* K2Co2PdSe4 in Fmmm: r²SCAN shifted to the HSE06 gap refractive index at 589 nm for light polarized along a 4.21, refractive index n along [010] at λ = 589 nm 3.31, refractive index along the c axis at 589 nm 2.96
* monoclinic IrAcLiO5 in C2/c, #15: r²SCAN shifted to the HSE06 gap refractive index n along [010] at λ = 589 nm 3.11, refractive index nearly perpendicular to (100) at a wavelength of 589 nm 3.23, index of refraction at 589 nm for light polarized 8° from the c-axis 3.41
* orthorhombic CdCeRbS3 in Cmcm, #63: r²SCAN+rVV10 shifted to the HSE06 gap refractive index at 589 nm for light polarized along a 2.10, refractive index n along [010] at λ = 589 nm 1.99, refractive index along the c axis at 589 nm 2.08
* monoclinic NpPdSr2O6 in C2/m, #12: r²SCAN shifted to the HSE06 gap refractive index nearly perpendicular to (100) at a wavelength of 589 nm 2.16, refractive index n along [010] at λ = 589 nm 2.36, index of refraction at 589 nm for light polarized 6° from the c-axis 2.38
* tetragonal CdS in P42/mnm, #136: r²SCAN+rVV10 shifted to the HSE06 gap n_⊥c (λ = 589 nm) 2.39, refractive index along the c axis at 589 nm 2.45; vs measured: CdS (P63mc): refractive index 2.5 (at 589.3 nm, in the basal plane); CdS (hexagonal, point group 6mm, P63mc): refractive index 2.519 (single crystal, at 589 nm, along c)
* tetragonal SnZnTl2Te4 in I-42m, #121: r²SCAN+rVV10 shifted to the HSE06 gap n_⊥c (λ = 589 nm) 4.13, refractive index along the c axis at 589 nm 5.35
* monoclinic PuPbRb2Se4 in P2/m, #10: r²SCAN+rVV10 shifted to the HSE06 gap RI (589 nm, ⊥ bc plane) 2.45, refractive index along the c axis at 589 nm 2.49, refractive index n along [010] at λ = 589 nm 2.61
* monoclinic Cu4Gd4Rb2S9 in C2/m, #12: r²SCAN shifted to the HSE06 gap 589 nm refractive index along an indicatrix axis inclined at 13° to a 2.64, refractive index n along [010] at λ = 589 nm 2.70, index of refraction at 589 nm for light polarized 32° from the c-axis 2.81